Calculated properties

With PBE, we obtain for HfLa₂N₃F (P4/nmm) a calculated VBM–CBM gap of 1.2 eV. With r2SCAN, we obtain for the indium actinium oxide InAcO₃ (Pnma) a net spin moment of 0.0 μB per atom. With r²SCAN+U, we obtain for SnFeO₂F₂ (Cmmm) a theoretical density of 5.50 g/cm3 and an energy relative to the most stable decomposition products of 47 meV/atom. With r2SCAN, we obtain for the nickel oxide Ni₄O₅ (I4/m) a largest atomic magnetic moment of 1.27 μ_B, a μ_0M_s of 0.00 T, an abs(P(EF)) of 0.0 % and an energy advantage of parallel spin alignment over the best alternative arrangement of -54 meV per magnetic atom. With r²SCAN+rVV10, we obtain for BaHAt (R-3m) an enthalpy of formation of -1.1 eV per atom. Calculations on Pd₂Cu₂BiAg₂O₈ (Fmmm) with r2SCAN yield an enthalpy of formation of -0.6 eV per atom. Calculations on the lithium chromium molybdenum chloride LiCrMoCl₇ (C2) with r2SCAN (remark: the magnetic order is undecided) yield a largest atomic magnetic moment of 2.73 μ_B, a μ_0M_s of 0.00 T and an energy advantage of parallel spin alignment over the best alternative arrangement of -15 meV per magnetic atom. Calculations on layered lithium cobaltate (R-3m) with r²SCAN+rVV10 yield a volume per atom of 8 Å³ per atom. Measurements on it find a volume of 8.06 Å³/atom (diffraction). Calculations on MgFe₄Al₈ intermetallic (I4/mmm) with r2SCAN yield a theoretical density of 4.44 g/cm3, an energy relative to the most stable decomposition products of 35 meV/atom, an E_coh of 3.97 eV per atom and a D(EF) of 0.17 per eV per atom. With r²SCAN+rVV10, we obtain for the hafnium zirconium sulfide Hf₂ZrS₆ (P-31m) a volume per atom of 23 Å³ per atom. With r2SCAN, we obtain for the strontium manganese ruthenium oxide Sr₂MnRuO₆ (P4/mmm) a largest atomic magnetic moment of 2.82 μ_B, a μ_0M_s of 0.00 T, an abs(P(EF)) of 0.0 % and an energy advantage of parallel spin alignment over the best alternative arrangement of -46 meV per magnetic atom. With G0W0 with the Bethe-Salpeter equation (from r²SCAN), we obtain for YBH₄Br₂ (I222) (remark: estimated for the indirect exciton, with the direct one at 5.00 eV) a calculated optical bandgap at the G0W0/BSE level of 4.78 eV. With PBE, we obtain for Rh9Ga5 (C2/m) a theoretical density of 10.71 g/cm3, an E_coh of 5.10 eV per atom and a D(EF) of 0.68 per eV per atom. Calculations on the lithium tin phosphide LiSnP (P6₃mc) with rev-vdW-DF2 yield a volume per atom of 22 Å³ per atom. With r2SCAN, we obtain for MoLi₂NF₅ (P-1) a volume per atom of 13 Å³ per atom. Calculations on Eu₂CdBi₂ intermetallic (Cmc2₁) with r²SCAN+rVV10 (remark: the magnetic order is undecided) yield a net spin moment of 2.8 μB per atom. With PBEsol+U+V (U and V by linear response), we obtain for nickel(III) oxyhydroxide (NiO(OH)) (Cm) (element: Ni) a maximum atomic moment m_max within PBEsol+U+V of 1.19 μ_B. Calculations on the cesium gallium tin telluride CsGaSnTe₄ (P4/nbm) with r²SCAN+rVV10 yield a volume per atom of 41 Å³ per atom. Calculations on cubic thallium hexachlorohafnate (Fm-3m) with PBE yield a volume per atom of 30 Å³ per atom. Calculations on the tantalum mercury selenide Ta₄HgSe₂ (I4/mmm) with r²SCAN+rVV10 yield a theoretical density of 12.74 g/cm3, an energy relative to the most stable decomposition products of 7 meV/atom, an E_coh of 6.09 eV per atom and a D(EF) of 0.57 per eV per atom. With r²SCAN+U, we obtain for FeGe3O8 (Cmmm) a theoretical density of 6.04 g/cm3 and an energy relative to the most stable decomposition products of 66 meV/atom. With r²SCAN+rVV10, we obtain for cadmium silicon diarsenide (CdSiAs₂) (Pna2₁) a volume per atom of 24 Å³ per atom. Calculations on the thallium silver sulfide TlAgS (Cmcm) with r2SCAN yield an enthalpy of formation of -0.3 eV per atom. Measurements on TlAgS (phase not stated) find a formation enthalpy of -72.9 kJ/mol (298 K, EMF). With r²SCAN+rVV10, we obtain for SrCs₂ICl₃ (P4/nmm) a net spin moment of 0.0 μB per atom. With r²SCAN+U, we obtain for the barium iron chromium oxide Ba₃Fe₄CrO₁₂ (R3) a calculated VBM–CBM gap of 2.2 eV. Calculations on SrEuN (R3m) with r²SCAN+rVV10 yield a volume per atom of 27 Å³ per atom. With r2SCAN, we obtain for the cerium chromium rhenium nitride Ce₂CrReN₆ (I4mm) a net spin moment of 0.0 μB per atom. Calculations on Nb2BN (Cmcm) with PBE yield a theoretical density of 7.86 g/cm3, an energy relative to the most stable decomposition products of 17 meV/atom, an E_coh of 7.33 eV per atom and a D(EF) of 0.29 per eV per atom. In the lab, it shows a density of 7.85 g/cm³ (orthorhombic, powder, X-ray density, nitrogen-deficient Nb2BN(1-x), X-ray diffraction). With r²SCAN+rVV10, we obtain for double perovskite strontium yttrium ruthenate a largest atomic magnetic moment of 1.59 μ_B, a μ_0M_s of 0.00 T and an energy advantage of parallel spin alignment over the best alternative arrangement of -37.7 meV per magnetic atom. As measured, it has an ordered moment of 1.85 μB (for Ru, at a low temperature). With r2SCAN, we obtain for the lead zirconium sulfide PbZrS₃ (Pnma) a bulk modulus K of 80 GPa. Calculations on the lithium nickel beryllium boride Li₃Ni₆BeB₂ (R-3m) with r2SCAN yield an elastic shear modulus of 54 GPa and an elastic modulus (E) of 137 GPa. With HSE06+D3, we obtain for the potassium copper gallium fluoride KCuGaF₆ (P-42₁m) a calculated smallest direct band-gap energy Eg,dir of 4.67 eV and a theoretical density of 3.89 g/cm3.